Computed values

| compound | space group | case | functional | remark | result | observed |
|---|---|---|---|---|---|---|
| InSb$_3$S$_2$Te$_4$ | Pm | - | SevenNet-0+D3(BJ) (machine-learned potential) | - | lowest zone-center optical phonon frequency (negative if imaginary) 28.76 1/cm | - |
| Ga$_4$As$_3$Bi | P-43m | shear strain of +1.5% between the [001] and [110] directions | GGA-PBEsol | doubtful: the k-mesh, or the interpolation on it, may be too coarse | shortest center-to-vertex distance in the Bi coordination polyhedron 2.642 Å; longest Bi bond length in the first coordination shell 2.651 Å | - |
| LaAu$_4$Cd$_3$ intermetallic | P4/mmm | - | GGA-PBEsol | - | volume 23 Å³/atom | - |
| ordered Ba$_2$Sr$_{0.5}$Ca$_{0.5}$NBi | Cmmm | - | HSE06 hybrid DFT | - | formation energy from the elements -0.9 eV atom⁻¹ | - |
| sodium silver iodide NaAgI$_6$ | P-1 | - | HSE06 hybrid DFT | - | average electron effective mass 1.14 m0 | - |
| VZrSi$_2$O$_7$ | C2 | ferromagnetic order | revTPSS | - | magnetic moment 0.3 μ_B/atom | - |
| Ta$_3$FePd intermetallic | Cmme | - | HSE06 hybrid DFT | - | calculated band gap 0.0 eV | - |
| magnesium zinc copper nitride MgZnCu$_2$N | P4/mmm | - | HSE06 hybrid DFT | - | electronic density of states near the Fermi level (within about 0.4 eV) 0.244 states/eV per atom | - |
| strontium chromium oxide SrCrO$_2$ | P4/mmm | under biaxial strain of +2% in the (100) plane | r2SCAN meta-GGA | - | calculated band gap 0.6 eV | - |
| Na3AuTe2 | I4132 | on the lattice of Ag3AuTe2 | HSE06 hybrid DFT | - | calculated band gap 2.5 eV | - |
| Sn$_2$Hg$_3$Se$_2$Te$_3$ | C2/m | - | GGA-PBEsol | - | volume 27 Å³/atom | - |
| PtTi4Al5 | P4/m | -1.2% uniaxial strain along [001] | SevenNet-l3i5 (machine-learned potential) | doubtful: it relaxed to a cell whose proportions differ from the given one's by over 8% | volume 16 Å³/atom | - |
| CsPbIBr$_2$ (cesium lead iodide dibromide) | Cmc2$_1$ | - | revTPSS | - | calculated minimum vertical band gap 3.026 eV | - |
| Al$_4$N$_2$PAs | R3m | under biaxial strain of +1.2% in the (11-20) plane | r2SCAN meta-GGA | - | electronic density of states near the Fermi level (within about 0.2 eV) 0.075 states/eV per atom; E(ε) − E(0) 3.318 meV per atom; average in-plane stress (tensile positive) 2.960 GPa | - |
| tantalum cobalt boride Ta$_2$Co$_6$B | Fm-3m | ferromagnetic order | r2SCAN meta-GGA | - | calculated band gap 0.0 eV | - |
| lanthanum copper oxide LaCuO$_3$ | Ama2 | - | TM | doubtful: the cell isn't fully relaxed | volume 14 Å³/atom | LaCuO3 (P4/mmm): volume = 11.59 Å³/atom (diffraction) |
| Al3GaBP5 | Cm | - | GGA-PBEsol | - | average electron effective mass 0.34 m0 | - |
| Y$_3$PSb$_2$ | P-3m1 | under biaxial strain of -0.75% in the (0001) plane | HSE06 hybrid DFT | - | volume 27 Å³/atom | - |
| Mn$_3$Ni$_5$ intermetallic | Cmmm | uniaxial strain ∥ [010]: +2%, transverse dimensions constant | r2SCAN meta-GGA | - | electronic density of states near the Fermi level (within about 0.2 eV) 0.447 states/eV per atom; spin polarization around the Fermi energy -31.49 %; maximum spin magnetic moment on a single atom 3.668 μB | - |
| Ag6AsPS8 | Pm | on the lattice of Ag6AsPSe8 | r2SCAN meta-GGA | doubtful: the result may have an error that comes from the set-up or the analysis | mean distance between the S site and its first-shell neighbors 2.453 Å | - |
| Ge$_5$Si$_8$C | R3m | under biaxial strain of -3% in the (0001) plane | GFN1-xTB (tight binding) | - | volume 20 Å³/atom | - |
| bismuth tin oxide Bi$_4$Sn$_3$O$_{12}$ | I4/mmm | in the unit cell of Bi$_4$Ti$_3$O$_{12}$ | r²SCAN+D3(BJ) | - | average electron effective mass 0.39 m0 | - |
| Cu5Al4 | I4/mmm | -3% uniaxial strain along [100] | EAM (force field) | - | volume 13 Å³/atom | - |
| cesium rubidium cadmium fluoride CsRb$_2$CdF$_5$ | Immm | under biaxial strain of -1.5% in the (100) plane | r2SCAN meta-GGA | doubtful | directional harmonic mean hole mass ⟨1/m$_h$*⟩⁻¹ 1.950 m0 | - |
| BaVBr6 | R-3 | - | LDA+U | - | maximum spin magnetic moment on a single atom 1.177 μB | - |
| ZnAl$_5$ intermetallic | Cmmm | - | HSE06 hybrid DFT | doubtful: it includes the strain energy of another functional's geometry | formation energy from the elements 0.0 eV atom⁻¹ | - |
| HgBi$_2$ intermetallic | P-3m1 | - | vdW-DF2 | - | calculated band gap 0.0 eV | - |
| cesium rhodium oxide Cs$_3$RhO$_4$ | I4/mmm | - | HSE06 hybrid DFT | doubtful: it includes the strain energy of another functional's geometry | formation energy from the elements -1.0 eV atom⁻¹ | - |
| ScPd$_2$Ga$_4$ intermetallic | R-3m | +2% axial strain in the [11-20] direction | r2SCAN meta-GGA | - | electronic density of states near the Fermi level (within about 0.2 eV) 0.316 states/eV per atom; E(ε) − E(0) 2.266 meV per atom; uniaxial stress (tension positive) 2.190 GPa | - |
| Fe | Fm-3m | +1.2% shear strain between [001] and [110] | PBEsol+SOC | - | electronic density of states near the Fermi level (within about 0.2 eV) 1.632 states/eV per atom; maximum spin magnetic moment on a single atom 0.406 μB; highest atom-resolved orbital moment m$_L$ in absolute value 0.010 μB | unstrained Fe (γ (fcc), Fm-3m): ordered moment = 0.7 μB (for Fe, approximate, metastable γ-Fe at low temperature) |
| CoPd$_4$Ni$_8$ intermetallic | C2/m | - | MACE-MPA-0 (machine-learned potential) | - | volume 12 Å³/atom | - |
| tin magnesium fluoride SnMg$_2$F$_6$ | P-62m | - | PET-OMat-S (machine-learned potential) | - | volume 14 Å³/atom | - |